First-principles data

At the DFT (PBEsol) level, WC-type NbN in P-6m2 (uniaxially strained by +2% along [11-20]) (remark: doubtful) shows an e-ph coupling constant of 0.106 and an electronic mean free path at T = 300 K of 21.35 nm. When unstrained NbN (Fm-3m) is measured, the electron–phonon coupling constant is 0.906 (by McMillan's formula).

According to DFT (PBEsol), B1 LaSb (remark: doubtful) has an e-ph coupling constant of 0.083 and an electronic mean free path at T = 300 K of 27.06 nm.

At the DFT (PBEsol) level, NbAgCuAl in P4mm (remark: doubtful) shows an e-ph coupling constant of 0.189.

According to DFT (r2SCAN), L12 YIn3 (external pressure of 8 GPa) has an e-ph coupling constant of 0.418 and an electronic mean free path at T = 300 K of 12.58 nm.

At the DFT (r2SCAN) level, Heusler TiRu2Al in Fm-3m (in the WRu2Al lattice) shows an e-ph coupling constant of 0.538 and an electronic mean free path at T = 300 K of 3.822 nm.

At the DFT (r2SCAN) level, fcc Pt (external pressure of 10 GPa) shows an e-ph coupling constant of 0.604 and an electronic mean free path at T = 300 K of 6.016 nm. When Pt (Fm-3m) at ambient pressure is measured, the electron–phonon coupling constant is 0.6 (empirical, from tunnelling, Tc and specific heat).

According to DFT (r2SCAN), CsCl-type RuAl has an e-ph coupling constant of 0.389 and an electronic mean free path at T = 300 K of 8.740 nm.

According to DFT (PBEsol), bct In (+1.5% (110) biaxial strain) has an e-ph coupling constant of 0.865 and an electronic mean free path at T = 300 K of 10.03 nm. In experiments on unstrained In (I4/mmm), the electron–phonon coupling constant is 0.805 (tunnelling).

According to DFT (PBEsol), NbMo in Pm-3m ((1,1) superlattice) (remark: doubtful) has an e-ph coupling constant of 0.280.

According to DFT (PBEsol), ScAs in Fm-3m (in the ScSb lattice) (remark: doubtful) has an e-ph coupling constant of 0.175 and an electronic mean free path at T = 300 K of 13.90 nm.

At the DFT (r2SCAN) level, LaIn3 in Pm-3m (uniaxially strained by +4.5% along [110]) shows an e-ph coupling constant of 0.523 and an electronic mean free path at T = 300 K of 7.617 nm. Measurements on unstrained LaIn3 (Pm-3m) find an electron–phonon coupling constant of 0.44 (by McMillan's formula, from Tc and heat capacity).

At the DFT (r2SCAN) level, Pd in Fm-3m shows an e-ph coupling constant of 0.394 and an electronic mean free path at T = 300 K of 7.810 nm.

At the DFT (PBEsol) level, AgAl in Pmmn shows an e-ph coupling constant of 0.246 and an electronic mean free path at T = 300 K of 21.69 nm.

At the DFT (PBEsol) level, CaCd in Pm-3m (in the SrCd lattice) shows an e-ph coupling constant of 0.479 and an electronic mean free path at T = 300 K of 7.237 nm.

At the DFT (PBEsol) level, Zr3TiN4 in Cmmm shows an e-ph coupling constant of 0.745 and an electronic mean free path at T = 300 K of 4.538 nm.

At the DFT (r2SCAN) level, Mo in Im-3m (+1.5% shear strain between [110] and [001]) shows an e-ph coupling constant of 0.419 and an electronic mean free path at T = 300 K of 13.28 nm. Experiment gives unstrained Mo (bcc, Im-3m) an electron–phonon coupling constant of 0.41.